First-principles data

Crystal, Space group, Case, Method, Atomic volume [Å³ per atom], expt.
SnC₇, #25, -, GGA-PBE, 7.9, -
Sn3Ge6Si, R3m, -, GGA-PBEsol, 26.0, -
hexagonal CsMgCl₃, -, -0.5% biaxial strain in the (0001) plane, PET-MAD-S 1.6+D3(BJ) (machine-learned potential), 27.4, -
GeS, #187, -, GGA-PBEsol, 18.9, GeS (Pnma): volume = 20.48 Å³/atom (diffraction)
ScCu₂AlO₄, #12, +1.5% biaxial strain in the (001) plane, SevenNet-l3i5 (machine-learned potential), 11.8, -
BaPbO₃, #74, +1.6% biaxial strain in the (001) plane, GGA-PBEsol, 16.4, unstrained BaPbO3 (Imma): volume = 15.44 Å³/atom (diffraction)
Zn₃Hg₃S₃TeSe₂, #157, -, Stillinger-Weber (force field), 24.9, -
Ba2ZrSnO6, P4/mmm, +1% biaxial strain in the (001) plane, GGA-PBEsol, 14.6, -
zinc-blende Si₀.₅Ge₀.₅, -, -, GGA-PBEsol, 21.4, -
Bi₂RuAlO₆, #225, at 4 GPa, PET-OMat-S (machine-learned potential), 11.4, -
PdNi₃Ag₂Sn₂, #6, +1.5% biaxial strain in the (010) plane, SevenNet-0 (machine-learned potential), 15.8, -
TiIn, #123, -, PW91, 19.2, -